Calculated properties

Q: What does DFT-LDA give for hexagonal BaAl5 (P6/mmm)?
A: The density of states within about 0.2 eV of the Fermi level is 0.444 states/eV per atom.

Q: What does DFT (PBEsol) give for rhombohedral MgInAlO4 (R3m)?
A: The volume is 11.2 Å³ per atom.

Q: What does DFT (PBEsol) give for trigonal CsSiO6I (P312)?
A: The shear modulus (Hill average) is 31.53 GPa, the Young's modulus (Hill average) is 81.35 GPa, the elastic constant C11 is 189.6 GPa, the elastic constant C12 is 75.57 GPa and the elastic constant C13 is 17.53 GPa.

Task: estimate the rVV10 result for trigonal SnPtS2Te2 (P3m1) ((0001) plane strained biaxially by -1%) (remark: doubtful: it relaxed to a cell whose proportions differ from the given one's by over 8%).
Answer: volume 25.6 Å³ per atom

Task: estimate the PET-MAD-S 1.6 (machine-learned potential) result for cubic antiperovskite Ca3AuN (-2.4% axial strain in the [001] direction).
Answer: lowest optical phonon at the zone centre (negative if imaginary) 69.05 cm⁻¹

Task: estimate the DFT (PBEsol) result for TaMo4VC3 (P3m1).
Answer: density of states within about 0.2 eV of the Fermi level 0.397 states/eV per atom, shear modulus (Hill average) 155.1 GPa, Young's modulus (Hill average) 391.4 GPa, elastic constant C11 511.2 GPa, elastic constant C12 134.6 GPa and elastic constant C13 173.4 GPa

Q: What does SevenNet-0 (machine-learned potential) give for triclinic Ti3CO8 (P1) (remark: doubtful: the cell is unstable against strain in DFT)?
A: The shear modulus (Hill average) is 9.52 GPa, the Young's modulus (Hill average) is 25.76 GPa, the Poisson's ratio (Hill average) is 0.353, the longitudinal speed of sound in a polycrystal is 4.632 km/s, the transverse speed of sound in a polycrystal is 2.205 km/s and the elastic Debye temperature is 271.8 K.

Q: What does BEEF-vdW give for tetragonal TlAlF4 (P4/mmm)?
A: The volume is 15.2 Å³ per atom.
When TlAlF4 (P4/mmm) is measured, the volume is 14.36 Å³/atom (diffraction).

Task: estimate the r2SCAN+D3(BJ) result for orthorhombic RuNO2F6 (Cmmm) (at a pressure of 3 GPa).
Answer: volume 11.6 Å³ per atom

Q: What does HSE06 hybrid DFT give for fluorite-type CoSi2 (Fm-3m) ((001) plane strained biaxially by -1%)?
A: The volume is 12.3 Å³ per atom.
In the lab, unstrained CoSi2 (Fm-3m) shows a volume of 12.87 Å³/atom (diffraction).

Q: What does PET-OMAD-S (machine-learned potential) give for tetragonal BaMgAsBr (P4/nmm) ((110) plane strained biaxially by +1%) (remark: without LO-TO splitting)?
A: The highest zone-center phonon frequency is 264 cm⁻¹.

Task: estimate the DFT (PBEsol) result for AuInO2 (R-3m).
Answer: formation energy -1.00 eV per atom

Q: What does DFT (PBEsol) give for HfTi2In (P4/mmm) (remark: without LO-TO splitting)?
A: The highest zone-center phonon frequency is 255 cm⁻¹.

Q: What does PET-MAD-S 1.6 (machine-learned potential) give for Na2PbHgCl6 (R3)?
A: The volume is 27.0 Å³ per atom.

Task: estimate the TPSS result for tetragonal ordered Ga0.5Al0.5P (P-4m2) ((001) biaxial strain, ε_∥ = +1%, ε_⊥ = 0).
Answer: energy relative to the unstrained cell 2.207 meV/atom and mean in-plane stress, positive in tension 1.773 GPa

Q: What does DFT (PBEsol) give for Al2Ru (Pmmm)?
A: The volume is 13.8 Å³ per atom.

Q: What does HSE06 hybrid DFT give for TiRu3RhAl3 (Amm2)?
A: The density of states within about 0.2 eV of the Fermi level is 0.314 states/eV per atom.

Task: estimate the r2SCAN meta-GGA result for tetragonal In2SiO (I-42d).
Answer: formation energy -0.48 eV per atom

Q: What does DFT (PBEsol) give for Pt2NiIn (P4/mmm)?
A: The formation energy is -0.31 eV per atom.

Q: What does DFT (PBEsol) give for ZnGa2STe2Se (P1) (+1.6% biaxial strain in the (100) plane, other dimensions held)?
A: The lowest optical phonon at the zone centre (negative if imaginary) is 63.98 cm⁻¹.

Task: estimate the DFT (PBEsol) result for cubic Nb3W5 (Im-3m).
Answer: Poisson's ratio (Hill average) 0.315, longitudinal speed of sound in a polycrystal 5.249 km/s, transverse speed of sound in a polycrystal 2.726 km/s and elastic Debye temperature 358.4 K

Q: What does r2SCAN meta-GGA give for hexagonal InGaSb (P63/mmc) (remark: doubtful: the cell and its end members may not have kept one structure)?
A: The energy of mixing from In2Sb and Ga2Sb in the P63/mmc structure is 8.144 meV/atom.

Task: estimate the HSE06 hybrid DFT result for rhombohedral CsFeF6 (R-3m) (in the unit cell of CsOsF6).
Answer: theoretical band gap 4.13 eV

Q: What does DFT (PBEsol) give for Nb2AlC (R-3m) (-1.5% biaxial strain in the (0001) plane) (remark: without LO-TO splitting)?
A: The highest zone-center phonon frequency is 681 cm⁻¹.

Q: What does r2SCAN+D3(BJ) give for bismuthinite (Bi2S3) (Pnma) (remark: without LO-TO splitting)?
A: The highest zone-center phonon frequency is 307 cm⁻¹.

Task: estimate the DFT-LDA result for orthorhombic ordered Mg0.5Zn0.5S0.25Te0.75 (Pmm2) (+2% axial strain in the [100] direction).
Answer: volume 27.6 Å³ per atom

Task: estimate the r2SCAN+D3(BJ) result for triclinic Al2SeSCl2 (P-1).
Answer: lowest optical phonon at the zone centre (negative if imaginary) 58.44 cm⁻¹

Q: What does r2SCAN meta-GGA give for monoclinic Ag2SnPbBr6 (Cm) ((001) biaxial strain, ε_∥ = +2%, ε_⊥ = 0)?
A: The lowest optical phonon at the zone centre (negative if imaginary) is 15.92 cm⁻¹, the mean electronic relative permittivity is 3.833 and the long-wavelength refractive index (mean over directions) is 1.958.

Task: estimate the r2SCAN+rVV10 result for trigonal KAgZrF6 (P312).
Answer: formation energy -3.19 eV per atom

Task: estimate the r2SCAN meta-GGA result for tetragonal TiW (P4/nmm).
Answer: bulk modulus 183 GPa

Task: estimate the PET-MAD-S 1.6 (machine-learned potential) result for orthorhombic In5NP4 (Imm2).
Answer: formation energy -0.26 eV per atom

Q: What does DD-r2SCANH give for tetragonal YVO4 (I41/amd) (at a pressure of 6 GPa)?
A: The theoretical band gap is 5.36 eV.
Measurements on YVO4 (I41/amd) at ambient pressure find an optical gap of 4.0 eV (approximate absorption edge).